DFT results

LDA run on In₂AuPd (space group P-3m1) finished: density of states within about 0.2 eV of the Fermi energy = 0.421 states/eV per atom, ⟨vF⟩ = 9.077 10⁵ m/s
r2SCAN run on CaIrGaSi (space group R3m) finished: volume = 20 Å³/atom
PBEsol run on ScInN (space group R-3m) finished: volume = 19 Å³/atom
r2SCAN run on B20 MnSi (space group P213), +2.25% biaxial strain in the (001) plane, other dimensions held (remark: without LO-TO splitting) finished: highest Γ-point phonon frequency = 417 cm-1 [expt.: unstrained MnSi (P213): highest zone-centre phonon 447 cm⁻¹ (single crystal, 288 K, Raman scattering)]